crystal & space group & case & method & remark & result & measured \\
\hline
Ti₄MnSe₈ & F4̄3m & (001) surface, 5.2 Å film & r²SCAN & - & net magnetization 0.54 μB/atom & - \\
BaSr₂Mg & C2/m & cadmium at the magnesium position (CdMg), 1 in 8 & SCAN+rVV10 & doubtful: it includes the strain energy of another functional's geometry & substitution energy E_sub -0.71 eV & - \\
Au₄Ag₃Sn₂ & C2/m & (100) surface, 17.5 Å film & MACE-MPA-0 (machine-learned potential) & - & γ_surf 0.57 J m⁻² & - \\
ScTiPt & P6̄2m & - & GGA-PBEsol & - & electronic DOS in a window of about ±0.4 eV centered on the Fermi energy 0.947 states/eV per atom & - \\
Sc₄Co & I4/m & - & GGA-PBEsol & - & unit cell dimension a 7.912 Å; c lattice constant 3.201 Å; calculated density 3.957 g cm⁻³; average distance from each atom to its closest neighbor 2.664 Å; minimum distance between any two atoms 2.664 Å & - \\
L10 CoPt & P4/mmm & - & PBEsol+SOC & - & electronic DOS in a window of about ±0.4 eV centered on the Fermi energy 1.218 states/eV per atom; maximum spin magnetic moment on a single atom 1.860 Bohr magnetons; largest single-atom μ_orb (magnitude) 0.099 Bohr magnetons & ordered moment 1.7 μB (for Co, on a powder) \\
As4O2Se3S & Cm & - & rev-vdW-DF2 & - & volume per atom 20.4 Å3/atom & - \\
Ca3Sn & P63/mmc & - & SevenNet-l3i5 (machine-learned potential) & - & volume per atom 31.7 Å3/atom & - \\
YNbN₂ & Pnma & (100) surface, 14.0 Å film & vdW-DF3-opt2 & doubtful: it includes the strain energy of another functional's geometry & γ_surf 2.89 J m⁻² & - \\
TaWMo3N5 & P3m1 & Cr substituting for W, 1 in 4 & r²SCAN & - & electronic DOS in a window of about ±0.4 eV centered on the Fermi energy 0.465 states/eV per atom; spin polarization near the Fermi level 3.69 %; maximum spin magnetic moment on a single atom 2.513 Bohr magnetons & - \\
NbW₂Mo₈ & C2/m & (001) surface, 11.9 Å film & WC & - & electronic DOS in a window of about ±0.2 eV centered on the Fermi energy 0.680 states/eV per atom & - \\
CsKS & P4/nmm & (100) surface, 10.1 Å film & HSE & - & VBM depth below vacuum 3.41 eV & - \\
Ga₄BP₄Sb & R3m & (112̄0) surface, 7.6 Å film & GGA-PBEsol & - & VBM depth below vacuum 4.82 eV & - \\
AgTeCl₆ & Fm3̄m & - & HSE & - & calculated electronic band gap 0.00 eV & - \\
Hf₃CoSi₃ & C2/m & aluminum at the silicon position (AlSi) (next to 3 Co, 5 Hf and 1 Si), 1 in 18 & GGA-PBEsol & - & electronic DOS in a window of about ±0.4 eV centered on the Fermi energy 0.519 states/eV per atom & - \\
V₃MnGa₂C₂ & P3m1 & - & r²SCAN & - & electronic DOS in a window of about ±0.4 eV centered on the Fermi energy 0.452 states/eV per atom; spin polarization near the Fermi level -18.71 %; maximum spin magnetic moment on a single atom 2.706 Bohr magnetons & - \\
cubic potassium bismuthide & - & neutral bismuth vacancy (VBi), 32-atom cell & GGA-PBEsol & - & net spin magnetisation per cell 0.991 Bohr magnetons; maximum spin magnetic moment on a single atom 0.030 Bohr magnetons & - \\
RhIn₂ & Fm3̄m & (111) surface, 7.2 Å film & r2SCAN+SOC & - & work function Φ 4.22 eV & - \\
AgAuAl₂O₄ & P6̄m2 & neutral silver vacancy (VAg), 32-atom cell & r²SCAN & - & average outward relaxation of the first-neighbor shell around the defect 0.065 Å; largest displacement of a host atom 0.065 Å & - \\
niobium (Nb) & Fd3̄m & (111) surface, 15.4 Å film & r²SCAN & - & γ_surf 2.50 J m⁻² & Nb (Im-3m): mean surface energy 2.21 J/m² (at melting point, in vacuum, zero creep) \\
ScTi₂Ru₃ & P4/mmm & neutral antisite titanium on the ruthenium sublattice (TiRu) (next to 6 Ru, 4 Sc and 4 Ti), 54-atom cell, from the pure elements & optB88-vdW & doubtful: it includes the strain energy of another functional's geometry & formation energy E_f 2.21 eV & - \\
ordered Na₂.₅Li₀.₅BiO₄ & Cmmm & - & DD-r2SCANH & - & calculated electronic band gap 2.95 eV & - \\
CoPtSe₄ & - & aluminum at the cobalt position (AlCo) in a sheet, 1 in 6 & BLYP & - & electronic DOS in a window of about ±0.4 eV centered on the Fermi energy 0.809 states/eV per atom & - \\
Cr₈Rh & I4/mmm & (101) surface, 10.8 Å film & PET-OMat-S (machine-learned potential) & - & γ_surf 2.91 J m⁻² & - \\
tetragonal spinel GeCu₂O₄ & - & silicon at the germanium position (SiGe), 1 in 4 & r²SCAN & - & net spin magnetisation per cell 0.000 Bohr magnetons; maximum spin magnetic moment on a single atom 0.690 Bohr magnetons & - \\
In₃GaAl₂N₆ & R3 & neutral antisite aluminum on the indium sublattice (AlIn), 24-atom cell & HSE & - & average outward relaxation of the first-neighbor shell around the defect -0.197 Å; largest displacement of a host atom 0.212 Å & - \\
Hf6In2S & Fm-3m & (111) surface, 5.3 Å film & r²SCAN & - & γ_surf 1.94 J m⁻² & - \\
Ca2AuCu & P4/mmm & Zn substituting for Cu, 1 in 8 & r²SCAN & - & electronic DOS in a window of about ±0.4 eV centered on the Fermi energy 0.624 states/eV per atom & - \\
MgRuNiAl & F4̄3m & (110) surface, 8.4 Å film & optB86b-vdW & doubtful & electronic DOS in a window of about ±0.2 eV centered on the Fermi energy 0.764 states/eV per atom & - \\
HgZn₂S₃ & R3m & (112̄0) surface, 5.8 Å film & HSEsol & - & VBM depth below vacuum 6.66 eV & - \\
CaMgGe & Pnma & (100) surface, 18.5 Å film & optB86b-vdW & - & VBM depth below vacuum 2.35 eV & - \\
FeSeO3F & P21/c & neutral Se vacancy, 48-atom cell & r²SCAN & not the ground state; doubtful: the result may have an error that comes from the set-up or the analysis & average outward relaxation of the first-neighbor shell around the defect -0.236 Å & - \\